PBEsol, at the ground state's structure run on Ca3Al2Si3O12 [Ia-3d] finished: estimated energy separation from the Ce³⁺ 5d state to the conduction band minimum = 1.34 eV
r2SCAN run on (10-1)-oriented N3 P1 Si1 surface [P2_1, monoclinic] finished: valence band maximum below the vacuum level = 7.0 eV
r2SCAN run on ThAl3 [Pm-3m] finished: rigidity modulus = 52 GPa, Young modulus = 129 GPa
the study of a defect (r2SCAN, against HSE06's band edges) run on B4 C1 [Cm, monoclinic], substitutional Re on the C site finished: E_f(defect) at EF = (EV + EC)/2 for the most favorable chemical potentials = 7.23 eV
r2SCAN run on Ga2 La1 Mg6 [P4/mmm, tetragonal], interstitial N atom finished: excess volume of the cell with one added N atom over the pristine cell = -4.1 Å3, net cell magnetic moment change ΔM for one added N atom = 0.00 Bohr magnetons
r2SCAN run on C3 Ta2 V2 [C2/m, monoclinic] finished: surface energy γ of the lowest-energy face in its most stable termination = 2.09 J m-2, work function of the most stable termination of the lowest-energy surface = 3.93 eV
r2SCAN run on Ge1 Ir1 Y1 [Pnma, orthorhombic], face: (1 0 1), rich: Ge finished: γ_(101) (most stable termination, Ge-rich limit) = 1.14 J m-2
r2SCAN+rVV10 run on N7 Zr8 [C2/m, monoclinic] finished: crystallographic density Dx = 7.15 g/cm^3, signed distance to the hull of all other phases (positive above) = 1 meV/atom, cohesive energy = 7.34 eV per atom, DOS(EF) = 0.30 per eV per atom
RPBE run on (112)-oriented Hf1 Rh2 Sn1 surface [I4/mmm, tetragonal] finished: DFT-RPBE adsorption energy E_ads of H = -0.36 eV, DFT-RPBE adsorption energy E_ads of S = -1.415 eV, DFT-RPBE ΔΔE_ads(H − S) = 1.05 eV
r2SCAN run on Ag2 O3 [Fdd2, orthorhombic] finished: average volume per atom = 13 Å³ per atom; vs lab value: volume = 12.36 Å³/atom (diffraction)
r2SCAN run on Ir3 P1 Sm1 [I4mm, tetragonal] finished: crystallographic density Dx = 14.93 g/cm^3, signed distance to the hull of all other phases (positive above) = -29 meV/atom, DOS(EF) = 0.52 per eV per atom
r2SCAN+rVV10 run on Ba1 Cu1 In3 [I4mm, tetragonal] finished: E_form = -0.4 eV per atom
r2SCAN+rVV10 run on Zr2CSe MAX phase finished: crystallographic density Dx = 6.93 g/cm^3, signed distance to the hull of all other phases (positive above) = -111 meV/atom, cohesive energy = 7.02 eV per atom, DOS(EF) = 0.17 per eV per atom
r2SCAN run on CaFeO3 [Pnma], (010) surface (remark: on the CaO side of (010), next to Ca and O) finished: r2SCAN energy of H2 fragments coadsorbed on neighboring sites = 0.30 eV
r2SCAN+rVV10 run on C4H4I2 [P-1, triclinic] finished: magnetic moment = 0.0 Bohr magnetons per atom
r2SCAN+rVV10 run on beta-Al2TiO5 [Cmcm, orthorhombic] finished: crystallographic density Dx = 3.74 g/cm^3, signed distance to the hull of all other phases (positive above) = 33 meV/atom, cohesive energy = 6.67 eV per atom; vs lab value: density = 3.62 g/cm³ (orthorhombic)
r2SCAN run on CaPt4Ga2 [P42/mnm] finished: average volume per atom = 17 Å³ per atom
r2SCAN run on Be7 Mn1 Sb16 Sn8 [I-4, tetragonal] finished: E_form = 0.0 eV per atom
r2SCAN run on B4 Sc1 W1 [Pbam, orthorhombic] finished: crystallographic density Dx = 7.61 g/cm^3, signed distance to the hull of all other phases (positive above) = 117 meV/atom, cohesive energy = 6.74 eV per atom
HSE06 run on Bi3 S6 Si1 [Cmc2_1, orthorhombic] finished: calculated Eg = 0.0 eV
r2SCAN run on Zr7Te [Fm-3m] finished: crystallographic density Dx = 7.03 g/cm^3, signed distance to the hull of all other phases (positive above) = 108 meV/atom, cohesive energy = 5.44 eV per atom, DOS(EF) = 0.98 per eV per atom
HSEsol run on MnIn15Te8S16 [Cm] finished: largest site-resolved magnetic moment = 4.16 Bohr magnetons, saturation magnetisation μ_0M_s = 0.04 T
r2SCAN+rVV10 run on beta-HfMo2O8 [C2/c] finished: average volume per atom = 13 Å³ per atom
r2SCAN+rVV10 run on ordered Mg0.5Cd0.5Te0.75Se0.25 [C2, monoclinic], neutral Cd vacancy finished: net magnetic moment of the vacancy supercell relative to the pristine supercell = 0.00 Bohr magnetons
r2SCAN+rVV10 run on (411)-oriented Au3 Nd3 Sb4 surface [I-43d, cubic] finished: E_surf = 1.2 J m-2
r2SCAN+rVV10 run on (10-10)-oriented Ni1 Ti3 Zn2 surface [P-3m1, trigonal] finished: E_surf = 2.1 J m-2
r2SCANh run on TiTe7Se8O32 [P1] finished: calculated band-gap energy (incl. SOC) = 3.89 eV, crystallographic density Dx = 4.58 g/cm^3, signed distance to the hull of all other phases (positive above) = 16 meV/atom
r2SCAN+U run on O48 Sb1 Sr7 W16 [P1, triclinic] (remark: the magnetic order is undecided) finished: magnetic moment = 0.2 Bohr magnetons per atom
the study of doping limits (r2SCAN, against HSE06's band edges) run on Be1 N2 Sr2 [C2/m, monoclinic] finished: n-type doping limit below the conduction band minimum = -0.38 eV
r2SCAN run on (001)-oriented Ge1 Mo1 O2 surface [P-1, triclinic] finished: work function φ = 4.2 eV
r2SCAN run on Al1 Rh4 Zn3 [I4/mmm, tetragonal] finished: rigidity modulus = 95 GPa, Young modulus = 246 GPa
r2SCAN run on Ag3 Zn1 [Cmce, orthorhombic] finished: magnetic moment = 0.0 Bohr magnetons per atom